PBEsol0 predicts that Ga4Al2P3As3 in #156 has a computed band gap of 2.3 eV.
PBE0 predicts that Ta2VNbO10 in #38 has a computed band gap of 4.0 eV.
PBE predicts that MgMnO3 in #140 has a computed band gap of 0.5 eV.
LDA gives CoNiGeSi in P21 (+1.2% uniaxial strain along [010]) a computed band gap of 0.0 eV.
GLLB-SC predicts that PbSiS4 in I-4 (on the lattice of GeSiS4) has a computed band gap of 1.5 eV.
PBEsol gives LiBaGaP2 in #119 (+2% strain along the [001] axis, no transverse cell relaxation) a computed band gap of 0.5 eV.
HSE06 predicts that Ga2Al2P3Sb in #6 has a computed band gap of 1.2 eV.
HSE06@PBE gives InGa2Al3P6 in Pm (+1.5% biaxial strain in the (010) plane, other dimensions held) a computed band gap of 2.2 eV.
PBE+D3(BJ) predicts that MoReS2Se2 in #6 (biaxially strained by -1.2% in the (001) plane) has a computed band gap of 0.0 eV.
LDA gives cubic SrSnO3 in #221 a computed band gap of 0.8 eV. In experiments on SrSnO3 (Pnma), the optical gap is 4.1 eV (roughly, an indirect gap, at an unstated temperature).
PBEsol predicts that zinc-blende HfC in #216 has a computed band gap of 0.2 eV.
PBEsol predicts that CdZnO2 in #160 (+1.12% shear, axes [11-20] and [0001]) has a computed band gap of 0.0 eV.